{"compound": "orthorhombic Sn4In4Ni", "space_group": "Cmmm", "system": "(010) slab, no spin", "method": "r²SCAN+rVV10", "surface energy σ [J/m2]": 0.4}
{"compound": "Sr2CuF6", "space_group": "Cmce", "method": "r²SCAN+U", "crystallographic density Dx [g/cc]": 4.37, "E_compound − E_competing phases [meV/atom]": 3, "measured": "Sr2CuF6 (P-4b2): density = 4.29 g/cm³ (powder, direct density measurement)"}
{"compound": "tetragonal Ca3Al2O6 (tricalcium aluminate)", "space_group": "I4/mmm", "method": "DFT-HSE06", "300 K lattice thermal conductivity (LTC) along a from the Peierls–Boltzmann equation using HSE06 [W/m-K]": 8.04, "lattice thermal conductivity κb at 300 K from HSE06 BTE calculations [W/m-K]": 8.04, "lattice thermal conductivity along the c axis at 300 K (BTE, HSE06) [W/m-K]": 4.37, "thermal-conductivity-weighted median phonon mean free path at 300 K from HSE06 BTE calculations [nm]": 4.8, "average lattice thermal conductivity without isotope scattering at 300 K from the Boltzmann transport equation using HSE06 [W/m-K]": 6.84, "fractional four-phonon scattering rate Γ4/Γ_tot of heat-carrying phonons at 300 K from the HSE06 Boltzmann transport equation (BTE) [%]": 13.5}
{"compound": "monoclinic Bi2Pb2O2S3", "space_group": "C2/m", "method": "AMSET without the carriers' screening of phonons (r²SCAN's bands fitted to HSE06's, with spin-orbit coupling)", "fraction of electron scattering due to polar phonons in the pure crystal at 900 K [%]": 93, "AMSET n-type PF_best/PF_worst at 900 K and the optimal doping for the best axis": 5.0, "maximum n-type power factor along the best axis at 900 K (AMSET) [μW/(cm K²)]": 20.8, "electron conductivity σn at 900 K (10¹⁹ electrons/cm³, AMSET) [S/cm]": 18, "AMSET carrier mobility at an n-type doping level of 10¹⁹ cm⁻³ and T = 900 K [cm²/Vs]": 11}
{"compound": "tetragonal PdRb2F5", "space_group": "P4/mmm", "method": "HSE06 with independent particles, at long wavelengths", "static birefringence Δn (HSE06, IPA)": 0.295, "long-wavelength refractive index (HSE06-IPA)": 1.64}
{"compound": "monoclinic Ti2In2O7", "space_group": "C2/m", "system": "(111) slab", "method": "DFT-r2SCAN", "E_vac − E_VBM [eV]": 7.1}
{"compound": "tetragonal AlMg2Sc", "space_group": "P4mm", "method": "DFT-r2SCAN", "remark": "the magnetic order is undecided", "largest atomic magnetic moment [μ_B]": 0.28, "saturation magnetic polarisation Js [T]": 0.06, "spin polarization ratio at the Fermi energy (absolute value) [%]": 2, "energy advantage of parallel spin alignment over the best alternative arrangement [meV per magnetic atom]": -1}
{"compound": "tetragonal HfSc4N4", "space_group": "I4/m", "method": "the bands' velocities (r²SCAN, with PBEsol's spin-orbit correction)", "unscreened plasma frequency (r2SCAN, spin-orbit corrected where applicable) [eV]": 3.37}
{"compound": "BaZn2O3", "space_group": "Cmc21", "method": "r²SCAN+rVV10", "shear modulus G [GPa]": 29, "elastic modulus [GPa]": 81}
{"compound": "tetragonal BeHg3Te4", "space_group": "I-42m", "method": "DFT-HSE06", "calculated electronic band gap [eV]": 0.9}
{"compound": "tetragonal In2Se2S", "space_group": "I4_1md", "method": "HSE06 with independent particles", "independent-particle optical dielectric constant from the HSE06 band structure": 5.01, "linear absorption coefficient at a wavelength of 248 nm from HSE06 hybrid-functional bands [per μm]": 54.72}
{"compound": "orthorhombic calcium zirconate", "space_group": "Pnma", "method": "DD-r²SCANH with spin-orbit coupling", "calculated electronic band gap [eV]": 6.7}
{"compound": "rhombohedral Sc2(CN2)3 (scandium carbodiimide)", "space_group": "R-3c", "method": "DFT-HSE06", "lattice thermal conductivity (LTC) along the highest-LTC direction, HSE06-BTE, 300 K [W/m-K]": 7.27}
{"compound": "cubic AlPdLi2", "space_group": "F-43m", "system": "wavelength: 633, thickness: 10", "method": "DFT-r2SCAN", "color coordinate b*": 11, "C* value in CIELAB colour space": 11, "solar absorptance αs (flat surface) [%]": 16, "visible light transmittance of a film 10 nm thick [%]": 52, "energy width of the hyperbolic regime [eV]": 0.00, "polarization contrast in reflectance at 633 nm [points]": 0}
{"compound": "AgZn3GaS5", "space_group": "P1", "method": "DFT-r2SCAN", "formation energy from the elements [eV per atom]": -0.8}
{"compound": "tetragonal Ni9Re7", "space_group": "I4/mmm", "method": "r²SCAN+DMFT at 600 K with a fixed double counting", "remark": "with mostly assumed scattering", "paramagnetic DMFT electronic thermal conductivity at 600 K [W/m-K]": 48.1}
{"compound": "monoclinic Pb2TeBr2", "space_group": "C2/m", "method": "HSEsol", "total (electronic + ionic) dielectric constant": 48}
{"compound": "orthorhombic AlZnSbTe", "space_group": "Pmm2", "method": "r²SCAN with independent particles and HSE06's gap, at long wavelengths", "zero-frequency birefringence at the independent-particle level": 0.042, "independent-particle refractive index in the long-wavelength limit": 2.99}
{"compound": "Al2MoO6", "space_group": "P42/mnm", "method": "AMSET without the carriers' screening of phonons (r²SCAN's bands fitted to HSE06's, with spin-orbit coupling)", "AMSET electron drift mobility at T = 900 K [cm²/Vs]": 3, "maximum n-type power factor at 900 K (AMSET) [μW/(cm K²)]": 2.5, "Seebeck coefficient calculated with AMSET at 900 K and an electron concentration of 10¹⁹ cm⁻³ [uV/K]": -424, "ZT at optimal n-type doping (T = 900 K, assumed κL)": 0.20, "μe (AMSET, 900 K, second-best axis) [cm²/Vs]": 2, "polar optical phonon scattering rate of electrons in the pure crystal at 900 K [per ps]": 493.8}
{"compound": "CuCd2F5", "space_group": "Cmcm", "method": "r²SCAN0", "V/N [Å^3/atom]": 15}
{"compound": "triclinic FeTiO3 (iron(II) titanate)", "space_group": "P-1", "method": "r²SCAN+U", "calculated Kane energy at the minimum direct band gap [eV]": 0.05, "calculated blueshift of the optical absorption onset from the electronic band gap [eV]": 0.07, "Δn at 589 nm": 0.165, "refractive index at a wavelength of 589 nm": 2.87, "measured": "FeTiO3 (ilmenite, R-3): refractive index = 2.7 (at 589 nm, in the basal plane)"}
{"compound": "RhSbS", "space_group": "P213", "method": "r²SCAN+rVV10", "magnetic moment per atom [μB per atom]": 0.0}
{"compound": "orthorhombic Li8As2Te", "space_group": "Immm", "method": "DFT-r2SCAN", "magnetic moment per atom [μB per atom]": 0.0}
{"compound": "Bi2SiO5", "space_group": "Cmc21", "method": "PBE0", "total (electronic + ionic) dielectric constant": 34, "measured": "static permittivity = 30 (orthorhombic)"}
{"compound": "monoclinic Ti2Fe2O7", "space_group": "C2/m", "method": "r²SCAN+U", "magnetic moment per atom [μB per atom]": 0.0}
{"compound": "tetragonal Al8Ag", "space_group": "I4/mmm", "method": "DFT-r2SCAN", "calculated electronic band gap [eV]": 0.0}
{"compound": "pyrite-type zinc diselenide", "method": "DD-RSH-CAM with spin-orbit coupling", "calculated energy by which the lowest direct gap exceeds the band gap with the DD-RSH-CAM functional [eV]": 0.27}
{"compound": "monoclinic In2BiO5", "space_group": "C2/c", "system": "(110) slab", "method": "DFT-r2SCAN", "electron work function [eV]": 5.0}
{"compound": "Mg2Si2As3P", "space_group": "C2", "system": "(101) surface", "method": "DFT-r2SCAN", "surface energy σ [J/m2]": 0.8}
{"compound": "rhombohedral Zn4KP3", "space_group": "R-3m", "method": "r²SCAN+rVV10", "V/N [Å^3/atom]": 20, "measured": "volume = 20.19 Å³/atom (200 K, diffraction)"}
{"compound": "orthorhombic Au2Sc", "space_group": "Imma", "method": "DFT-r2SCAN", "V/N [Å^3/atom]": 20}
{"compound": "Ca2CuFeO3Se", "space_group": "P4/nmm", "method": "DFT-HSE06", "calculated electronic band gap [eV]": 2.2}